Relaxed structures from a DFT study of interstitial Mo in GeSe (Pnma)

They can include metastable forms and reference structures, such as a clean host or a free molecule. Learned potentials proposed many of the starting structures, and made any amorphous part.

A periodic cell (Ge24MoSe24, charge -1, net moment 1 μB), relaxed in DD-RSH-CAM with forces of up to 0.11 eV/Å left:
49
Lattice="0 -3.7969 -9.0978 0 -11.3908 0 -10.9665 0 -4.5489" pbc="T T T"
Ge -9.76 -14.278 -13.09
Se -9.389 -8.58 -11.55
Se -9.546 -12.327 -11.421
Se -9.457 -4.842 -11.441
Ge -6.938 -4.65 -11.034
Ge -7.166 -12.263 -10.753
Ge -6.86 -8.544 -10.79
Ge -1.503 -4.611 -9.685
Ge -1.438 -12.358 -9.588
Ge -1.425 -8.455 -9.604
Se -3.965 -4.642 -9.283
Se -7.181 -6.66 -9.179
Se -7.294 -2.819 -9.212
Se -7.299 -10.436 -9.121
Se -3.898 -12.332 -8.972
Se -3.846 -8.527 -8.989
Ge -9.538 -6.807 -8.43
Ge -9.726 -2.885 -8.429
Ge -9.728 -10.4 -8.345
Ge -4.238 -2.95 -7.431
Ge -4.051 -10.407 -7.274
Ge -4.081 -6.714 -7.19
Se -1.492 -6.588 -6.954
Se -1.546 -10.564 -6.918
Se -9.303 -12.344 -6.757
Se -9.239 -4.803 -6.83
Se -1.744 -2.877 -6.78
Se -9.007 -8.627 -6.726
Ge -6.715 -4.763 -6.245
Ge -6.774 -12.2 -6.086
Ge -6.195 -8.296 -6.134
Ge -0.689 -8.563 -5.47
Ge -1.26 -4.765 -5.168
Ge -1.415 -12.361 -5.088
Se -3.548 -8.401 -5.092
Se -7.15 -2.842 -4.579
Se -3.874 -12.333 -4.496
Se -7.18 -6.585 -4.47
Se -3.765 -4.8 -4.521
Se -7.217 -10.559 -4.19
Ge -9.68 -2.834 -4.156
Ge -9.747 -6.75 -4.123
Mo -5.694 -8.578 -3.648
Ge -3.957 -6.862 -3.121
Ge -4.151 -2.863 -2.862
Ge -4.276 -10.46 -2.61
Se -1.798 -10.309 -2.338
Se -1.718 -6.643 -2.158
Se -1.686 -2.811 -2.223

A periodic cell (Ge24MoSe24, charge -2), relaxed in DD-RSH-CAM:
49
Lattice="0 -3.7969 -9.0978 0 -11.3908 0 -10.9665 0 -4.5489" pbc="T T T"
Se -9.381 -12.284 -11.565
Se -9.527 -8.435 -11.646
Se -9.345 -4.538 -11.541
Ge -6.973 -12.085 -10.879
Ge -7.112 -8.34 -10.814
Ge -6.939 -4.714 -10.834
Ge -1.38 -12.479 -9.536
Ge -1.522 -4.929 -9.393
Se -3.945 -12.437 -9.251
Se -7.644 -10.291 -9.187
Se -3.995 -8.738 -9.204
Se -7.633 -6.514 -9.221
Se -4.072 -5.026 -9.183
Se -7.129 -2.654 -9.209
Ge -1.447 -8.669 -8.783
Ge -10.566 -6.365 -8.43
Ge -9.981 -10.442 -8.242
Ge -9.293 -2.592 -8.134
Ge -4.129 -10.614 -7.492
Ge -4.174 -3 -7.543
Ge -4.289 -6.906 -7.446
Se -1.719 -2.961 -7.308
Se -1.655 -10.743 -7.115
Se -1.778 -6.907 -6.937
Se -9.481 -8.459 -6.833
Se -8.89 -12.124 -6.634
Se -9.071 -4.458 -6.617
Ge -6.948 -8.387 -6.448
Ge -6.641 -4.525 -6.072
Ge -6.266 -12.15 -5.975
Ge -1.085 -4.274 -5.253
Ge -0.55 -8.417 -5.138
Se -3.495 -4.792 -4.667
Se -7.177 -6.568 -4.624
Se -3.63 -12.24 -4.48
Mo -1.321 -10.717 -4.544
Se -6.91 -10.16 -4.531
Se -3.344 -8.901 -4.547
Ge -0.664 -1.86 -4.433
Se -6.947 -2.701 -4.271
Ge -9.53 -2.611 -4.297
Ge -9.464 -10.319 -4.209
Ge -9.692 -6.618 -4.174
Ge -3.801 -6.825 -3.069
Ge -3.921 -2.904 -2.924
Ge -4.359 -10.485 -2.766
Se -1.524 -2.923 -2.221
Se -1.891 -10.631 -2.061
Se -1.545 -6.704 -2.136

A periodic cell (Ge24MoSe24, charge -4), relaxed in DD-RSH-CAM:
49
Lattice="0 -3.7969 -9.0978 0 -11.3908 0 -10.9665 0 -4.5489" pbc="T T T"
Se -9.92 -4.582 -12.326
Se -9.795 -12.264 -12.101
Se -10.141 -8.491 -11.976
Ge -7.706 -4.709 -11.255
Ge -7.494 -12.186 -11.146
Ge -7.834 -8.536 -11.015
Ge -10.85 -12.09 -9.777
Se -8.229 -6.523 -9.513
Se -7.598 -2.773 -9.549
Se -8.085 -10.437 -9.373
Se -4.415 -8.583 -9.369
Se -4.358 -12.369 -9.295
Se -4.446 -4.859 -9.341
Ge -1.795 -4.906 -9.066
Ge -1.682 -8.665 -8.936
Ge -1.767 -12.413 -8.792
Ge -10.564 -6.175 -8.623
Ge -9.764 -2.626 -8.411
Ge -10.335 -10.143 -7.867
Ge -4.776 -10.445 -7.599
Ge -4.837 -6.704 -7.633
Ge -4.712 -2.983 -7.576
Se -2.381 -10.532 -6.956
Se -2.416 -6.832 -6.896
Se -8.47 -12.449 -6.774
Se -8.191 -8.35 -6.809
Se -8.163 -4.673 -6.769
Se -2.304 -2.931 -6.798
Ge -5.942 -8.518 -5.759
Ge -5.925 -4.716 -5.784
Ge -5.718 -12.328 -5.596
Ge -1.385 -4.95 -5.643
Ge -9.294 -10.407 -5.263
Ge -0.461 -8.361 -5.284
Ge -8.91 -6.602 -5.117
Ge -9.114 -2.799 -5.001
Mo -1.556 -10.474 -4.499
Se -3.464 -12.333 -4.211
Se -6.743 -10.426 -4.221
Se -3.473 -8.681 -4.073
Se -6.468 -6.579 -4.113
Se -3.292 -4.947 -4.065
Se -6.564 -2.838 -4.101
Ge -4.118 -10.533 -2.494
Ge -3.616 -2.957 -2.479
Ge -3.488 -6.846 -2.32
Se -1.652 -10.552 -1.81
Se -1.249 -2.935 -1.683
Se -1.104 -6.862 -1.571

A periodic cell (Ge24MoSe24, charge +2, net moment 2 μB), relaxed in DD-RSH-CAM:
49
Lattice="0 -3.7969 -9.0978 0 -11.3908 0 -10.9665 0 -4.5489" pbc="T T T"
Ge -9.916 -10.154 -13.101
Ge -9.75 -6.592 -13.108
Ge -9.743 -14.187 -12.989
Se -9.32 -4.74 -11.391
Se -9.259 -8.442 -11.334
Se -9.175 -12.421 -11.184
Ge -6.785 -4.702 -10.858
Ge -6.615 -12.381 -10.829
Ge -6.637 -8.363 -10.846
Mo -10.677 -10.471 -10.53
Ge -1.364 -8.597 -9.611
Ge -1.328 -4.796 -9.561
Ge -1.414 -12.357 -9.528
Se -3.952 -12.461 -9.15
Se -6.932 -10.371 -9.214
Se -3.917 -8.543 -9.208
Se -7.099 -6.569 -9.119
Se -7.04 -2.854 -9.11
Se -3.824 -4.813 -9.043
Ge -9.538 -2.783 -8.764
Ge -9.588 -6.594 -8.604
Ge -9.28 -10.374 -8.418
Ge -4.755 -10.486 -7.702
Ge -4.27 -6.722 -7.425
Ge -4.283 -2.931 -7.396
Se -2.04 -10.445 -7.077
Se -9.304 -4.694 -6.95
Se -9.263 -12.304 -6.935
Se -9.261 -8.511 -6.875
Se -1.739 -2.906 -6.788
Se -1.734 -6.663 -6.75
Ge -6.891 -4.77 -6.195
Ge -6.838 -12.294 -6.143
Ge -6.838 -8.464 -6.094
Ge -1.507 -12.293 -5.389
Ge -1.513 -8.637 -5.294
Ge -1.311 -4.767 -5.025
Se -7.248 -2.827 -4.551
Se -3.74 -12.382 -4.465
Se -7.253 -10.4 -4.481
Se -7.357 -6.623 -4.453
Se -3.771 -4.801 -4.462
Se -3.779 -8.639 -4.406
Ge -4.065 -6.675 -2.765
Ge -4.028 -2.928 -2.754
Ge -4.031 -10.54 -2.691
Se -1.617 -6.708 -2.171
Se -1.577 -2.874 -2.197
Se -1.59 -10.481 -2.105
